Computed values

Mg₅CaSe₆ [Cm, no. 8] was studied in MACE-MPA-0 (machine-learned potential), where its atomic volume equals 28.4 Å3/atom.
Ba2As [I4/mmm] was studied in GAM, where its atomic volume equals 41.4 Å3/atom. Experimentally, it has a volume of 38.07 Å³/atom (diffraction).
Within MACE-MPA-0 (machine-learned potential), AlCuNiTi [F4̄3m, no. 216] ((001)-plane biaxial strain: -1%) is found to have an atomic volume of 13.1 Å3/atom.
Zn₃LaMg₄ [P4/mmm, no. 123] was studied in DFT (PBEsol), where its atomic volume equals 21.9 Å3/atom.
Within MACE-MPA-0+D3(BJ) (machine-learned potential), CsRb3AuICl2 [Pm] is found to have an atomic volume of 41.1 Å3/atom.
Within PET-OMat-S (machine-learned potential), SnGe3 [Pmn21] is found to have an atomic volume of 26.9 Å3/atom.
antifluorite Ca₂Ge ((001)-plane biaxial strain: -0.75%) was studied in DFT (PBEsol), where its atomic volume equals 29.6 Å3/atom. In experiments on unstrained Ca2Ge (P63mc), the volume is 31.39 Å³/atom (diffraction).
Cu₂Ru [Cmcm, no. 63] was studied in r2SCAN meta-GGA, where its atomic volume equals 12.4 Å3/atom.
Within PET-OMat-S (machine-learned potential), LiPtTi₄ [P4/mmm, no. 123] ((110)-plane biaxial strain: -2.4%) is found to have an atomic volume of 16.4 Å3/atom.
Within r2SCAN meta-GGA, GeSi₇C₈ [F4̄3m, no. 216] is found to have an atomic volume of 10.5 Å3/atom.
Al₅P₃As₂ [Imm2, no. 44] (under 4 GPa) was studied in r2SCAN meta-GGA, where its atomic volume equals 20.5 Å3/atom.
Within DFT (PBEsol), Al₂GaPAs₂ [I4̄m2, no. 119] (+2% strain applied along the [001] axis) is found to have an atomic volume of 22.1 Å3/atom.